Tl2SiF6 in Fm-3m by GLLB-SC → me* 0.59 m0
ZrPdSn in F-43m by GLLB-SC → me* 0.43 m0
zinc silicon nitride (ZnSiN2) in R-3m by PBE → me* 0.43 m0
brucite-type CdH2O2 by PBEsol+D3(BJ) → me* 0.32 m0
PbAs2O6 in P-31m, at the lattice parameters of PbSb2O6 by r2SCAN → me* 0.34 m0
tetragonal lithium indate by PBEsol → me* 0.29 m0
zincblende indium monophosphide, pressurized to 2 GPa by PBEsol+D3(BJ) → me* 0.07 m0 [lab value: InP (F-43m) at ambient pressure: electron mass 0.078 m_e (298 K)]
ordered Mg0.5Cd0.5Se in P3m1, at the lattice parameters of MgZnSe2 by LDA+SOC → me* 0.13 m0
B2PSb in P-4m2 by PBEsol → me* 0.30 m0
B3 zinc monoxide by revPBE+D3(BJ) → me* 0.14 m0 [lab value: ZnO (P63mc): electron mass 0.24 mₑ]
scandium yttrium gallium nitride (ScYGaN3) in P3m1, at the lattice parameters of ScInGaN3 by PBEsol → me* 0.33 m0
InAl2PAs2 in I-4m2, (001) biaxial strain, ε∥ = +1.5%, ε⊥ = 0 by LDA → me* 0.09 m0
GeSi3 in P3m1, +0.8% biaxial strain in the (0001) plane by WC → me* 0.26 m0
indium aluminum phosphide (In2AlP3) in I-4m2 by PBE+D3(BJ) → me* 0.11 m0
zincblende carborundum by LDA → me* 0.29 m0 [lab value: electron mass 0.345 m_e (cubic, average mass at X valley)]
strontium magnesium nitride (SrMg2N2) in P-3m1 by r2SCAN (remark: doubtful) → me* 0.23 m0